DFT-PBE gives β-germanium nitride a calculated band gap Eg of 1.59 eV.

DFT-PBEsol predicts that Ca2GeO4 (calcium orthogermanate) (P21/c) (fixed Ca2SiO4 cell) has a calculated smallest direct gap of 4.154 eV.

DFT-PBE gives CsLiNb2O6 (P4/mmm) (remark: doubtful) a hole eff. mass (directional harmonic avg.) of 0.991 m₀.

DFT-PBEsol gives FeB-type titanium monosilicide (uniaxial strain ∥ [010]: -1%) a V/N of 14.4 Å³/atom.

DFT-PBEsol predicts that CdMnO2 (P3m1) has a formation energy of -1.11 eV atom⁻¹.

DFT-PBE predicts that a 2D form of InSe (indium monoselenide) has a hole eff. mass (directional harmonic avg.) of 3.441 m₀.

DFT (LDA) predicts that a 2D form of GeSe (germanium selenide) (uniaxial Δa/a0 = +0.75%, with a the shortest lattice vector) has a conduction band minimum below the vacuum level of 3.59 eV.

DFT-PBEsol predicts that Sr2TiZrO6 (P4/mmm) (under an applied pressure of 3 GPa) has an a of 4.010 Å, a length of lattice vector c of 7.953 Å, a mass density of 5.329 g/cc, a ⟨dNN⟩ of 2.121 Å, a shortest Sr–neighbor distance in the first coordination shell of 2.748 Å and a longest center-to-vertex distance in the Sr coordination polyhedron of 2.901 Å.

DFT-PBEsol gives MnTe2 (Pa-3) a spin polarisation near the Fermi level of -36.36 % and a largest single-site spin moment (m_max) of 3.157 Bohr magnetons. Experiment gives it an ordered moment of 4.28 μB (for Mn, at 4 K).

DFT-r2SCAN gives tetragonal BaTiO3 (P4mm) (+0.5% uniaxial strain along [100]) (remark: doubtful) a hole eff. mass (directional harmonic avg.) of 1.228 m₀.

revTPSS gives a sheet of ZrSSe a conduction band minimum below the vacuum level of 5.24 eV.

DFT-PBE predicts that SnSe (tin selenide) (P63/mmc) has a density of states within about 0.2 eV of the Fermi energy of 0.201 states/eV per atom and an average Fermi velocity of 6.320 10⁵ m/s.

DFT-PBEsol predicts that BiAlO3 (P63/mmc) (fixed InAlO3 cell) has a softest optical mode frequency at q = 0 (negative if unstable) of 62.22 cm⁻¹.

DFT-PBE gives a 2D form of ordered Sn0.5Ge0.5Se (+1.2% in-plane biaxial strain) (remark: doubtful: the k-points may have missed a band edge, or a crossing of bands) an electron band mass of 0.51 m₀.

MACE-MPA-0 (machine-learned potential) gives Au2GaAlS4 (I-4) a V/N of 21.5 Å³/atom.

DFT (LDA) predicts that CrHfF6 (Fm-3m) has a density of states within about 0.2 eV of the Fermi energy of 0.540 states/eV per atom, a spin polarisation near the Fermi level of 100 % and a largest single-site spin moment (m_max) of 3.675 Bohr magnetons.

DFT-PBEsol predicts that KCuO (I4/mmm) has a V/N of 19.4 Å³/atom. As measured, KCuO (I4/mmm) has a volume of 19.82 Å³/atom (diffraction).

DFT (LDA) gives HfO2 (hafnium oxide) (P-3m1) a V/N of 13.3 Å³/atom. In the lab, HfO2 (P21/c) shows a volume of 11.53 Å³/atom (diffraction).

MACE-MPA-0 (machine-learned potential) gives Pb2HgGa2O6 (R-3m) (remark: without LO-TO splitting) an ω_max(Γ) of 676 cm⁻¹.

DFT-PBEsol predicts that Pt (platinum) has a mass density of 21.52 g/cc, a ⟨dNN⟩ of 2.771 Å, an a of 3.919 Å and an average of the 12 shortest interatomic distances from the Pt site of 2.771 Å. When it is measured, the density is 21.37 g/cm³ (fcc, 293 K) and a = 3.92 Å (cubic).

PET-OMat-S+D3(BJ) (machine-learned potential) predicts that Al3PAs2 (P63mc) has an elastic stiffness c44 of 34.43 GPa.

PET-MAD-S 1.6 (machine-learned potential) predicts that SnP3 (tin triphosphide) (R-3m) (under an applied pressure of 2 GPa) has a V/N of 20.1 Å³/atom. As measured, SnP3 (R-3m) at ambient pressure has a volume of 20.65 Å³/atom (diffraction).

MACE-MPA-0 (machine-learned potential) predicts that MoFe2Al (Fm-3m) (remark: not the ground state) has a B0 of 212 GPa.

DFT-PBEsol gives CuAu-I-type GaAs0.5Sb0.5 (biaxially strained by -1.2% in the (001) plane) a V/N of 25.4 Å³/atom.